Task: estimate the PBEsol result for iseite (Mn₂Mo₃O₈).
Answer: formation energy -1.83 eV/atom

Task: estimate the BLYP result for half-Heusler TiNiSn.
Answer: volume 18.3 Å³/atom
In experiments on it, the volume is 17.44 Å³/atom (diffraction).

Task: estimate the PBE0 result for KGaSnSe₄ [I222] (structure from r2SCAN with the rVV10 vdW correction).
Answer: calculated least direct gap 3.34 eV
Experiment gives KGaSnSe4 (γ, cubic, Pa-3) a band gap of 2.1 eV.

Q: What does r2SCAN+rVV10 give for SrFe12O19 [P63/mmc] (remark: with HSE06's ε∞)?
A: The highest phonon at Γ with LO-TO splitting is 740 cm⁻¹.

Task: estimate the PBE+D3 result for K2CuNbS4 [Fddd].
Answer: formation energy -1.06 eV/atom

Q: What does evGW0 give for α-Rh₂O₃ (at the r2SCAN geometry)?
A: The calculated band gap is 1.76 eV.
When it is measured, the band gap is 1.4 eV (I).

Q: What does r2SCAN+U, with HSE06's ε∞ give for spinel MnFe₂O₄ (remark: with the DFT code's ε∞)?
A: The static dielectric constant is 15.9.
In the lab, it shows a static permittivity of 15 (jacobsite, mineral, radio to microwave frequency).

Q: What does vdW-DF2 give for NaAlGe [P4/nmm]?
A: The calculated band gap is 0.00 eV.

Task: estimate the r2SCAN result for YAB (YAl3(BO3)4) [R32].
Answer: cohesive energy 6.77 eV per atom

Task: estimate the revPBE+D3 result for corundum-type V₂O₃.
Answer: volume 9.6 Å³/atom
When it is measured, the volume is 9.86 Å³/atom (diffraction).

Task: estimate the RPBE result for rocksalt SmS (4f states included as valence states).
Answer: lattice constant a 5.904 Å
When it is measured, a = 5.68 Å (metallic, NaCl structure, single crystal, collapsed surface layer about 2000 A thick, made by mechanical polishing).

Q: What does r2SCAN give for geikielite (MgTiO₃) (remark: the highest of several in any direction)?
A: The LO phonon at Γ is 815 cm⁻¹.

Q: What does r2SCAN-L give for SbSBr [Pnma]?
A: The calculated least direct gap is 1.99 eV.
Experiment gives it a band gap of 2.2 eV (single crystal, photoconductivity spectrum).

Q: What does MS2 give for rocksalt NbC?
A: The longitudinal speed of sound is 8.83 km/s, the transverse speed of sound is 5.29 km/s and the Debye temperature is 775 K.
Experiment gives it a Debye temperature of 637 K (NaCl type, 298 K, diffraction, X-ray Debye-Waller factors).

Q: What does PET-OMat (a learned potential that was trained on PBE), at its own relaxed structure and not DFT's give for alpha-SeO₂?
A: The volume is 16.5 Å³/atom.
In experiments on it, the volume is 14.75 Å³/atom (286 K, diffraction).

Task: estimate the optB88-vdW result for perovskite KZnF₃.
Answer: elastic constant C33 134 GPa, elastic constant C44 33.9 GPa and elastic constant C66 33.9 GPa
Experimentally, it has a C44 of 38.1 GPa.

Task: estimate the AM05 result for OsAl₂ [I4/mmm].
Answer: calculated band gap 0.26 eV

Q: What does rVV10 give for rocksalt NaI?
A: The calculated band gap is 3.40 eV.
Experiment gives it a band gap of 5.86 eV.

Task: estimate the OFR2 result for hexagonal Mn₅Si₃ [P6₃/mcm].
Answer: volume 12.0 Å³/atom
Experimentally, Mn5Si3 (P63/mcm) has a volume of 12.44 Å³/atom (diffraction).

Q: What does revTPSS give for beta-PbF₂?
A: The isotropic shear modulus is 24.0 GPa, the isotropic Young's modulus is 64.8 GPa, the isotropic Poisson's ratio is 0.350, the elastic constant C11 is 108 GPa, the elastic constant C12 is 54.3 GPa and the elastic constant C13 is 54.3 GPa.
Experiment gives it a shear modulus of 22.7 GPa (β), a Young's modulus of 60.6 GPa (β), a Poisson's ratio of 0.334 (fluorite, single crystal, 298 K, Hill average of single-crystal constants, resonance), a C11 of 88.8 GPa (fluorite, single crystal) and a C12 of 46.63 GPa (cubic, single crystal, 298 K).

Q: What does r2SCAN give for defect stannite HgIn₂Te₄?
A: The isotropic shear modulus is 14.1 GPa, the isotropic Young's modulus is 35.9 GPa, the isotropic Poisson's ratio is 0.276, the elastic constant C11 is 39.4 GPa, the elastic constant C12 is 25.3 GPa and the elastic constant C13 is 18.9 GPa.
In the lab, it shows a C11 of 43.1 GPa (defect stannite, single crystal, 77 K, ultrasonic), a C12 of 25.4 GPa (defect stannite, single crystal, 77 K, ultrasonic) and a C13 of 21.8 GPa (defect stannite, single crystal, 77 K or room temperature, ultrasonic pulse superposition).

Task: estimate the LAK result for roquesite (CuInS₂).
Answer: formation energy -0.74 eV/atom
Measurements on it find a formation enthalpy of -222 kJ/mol, or -0.574 eV per atom (give or take 0.034, from 902 to 1,110 K, by Knudsen-cell mass spectrometry).

Q: What does BEEF-vdW give for rock-salt KBr [Fm-3m]?
A: The TO phonon at Γ is 106 cm⁻¹.
As measured, KBr (Fm-3m) has a zone-centre TO phonon of 116 cm⁻¹ (single crystal).

Q: What does BEEF-vdW give for L21 Rh₂MnSn?
A: The volume is 15.8 Å³/atom.
When it is measured, the volume is 15.27 Å³/atom (diffraction).

Task: estimate the AM05 result for ZnSeO₃ [Pbca].
Answer: lattice constant a 6.267 Å, lattice constant b 11.884 Å and lattice constant c 7.469 Å
In experiments on ZnSeO3 (Pbca), a = 6.225, b = 11.976, c = 7.188 Å (diffraction, on the paper's own axes).

Q: What does r2SCAN give for ScNi [Pm-3m]?
A: The cohesive energy is 4.81 eV per atom.

Task: estimate the vdW-DF-cx result for monoclinic Cu₂SnS₃.
Answer: formation energy -0.35 eV/atom
Experimentally, it has a formation enthalpy of -263.8 kJ/mol (powder, measured enthalpy of 2CuS + SnS reaction).

Task: estimate the r2SCAN+D4 result for CuP₂ [P2₁/c].
Answer: volume 15.8 Å³/atom
As measured, it has a volume of 16.14 Å³/atom (diffraction).

Task: estimate the LDA result for wurtz-stannite Cu₂CdSiS₄.
Answer: volume 18.1 Å³/atom
Measurements on it find a volume of 19.24 Å³/atom (diffraction).

Q: What does LDA give for KCu₄AsS₄ [P2₁]?
A: The lattice constant a is 6.299 Å, the lattice constant b is 6.240 Å, the lattice constant c is 9.281 Å and the cell angle β is 101.53 degrees.

Q: What does BEEF-vdW give for K₂Si₂O₅ [Cc]?
A: The formation energy is -2.54 eV/atom.
Experimentally, K2Si2O5 (Cc) has a formation enthalpy of -2508.7 kJ/mol (monoclinic, 298 K).

Q: What does r2SCAN0 give for FeOCl [Pmmn] (structure optimized with r2SCAN+rVV10+U)?
A: The calculated band gap is 4.32 eV.
Measurements on it find a band gap of 1.9 eV.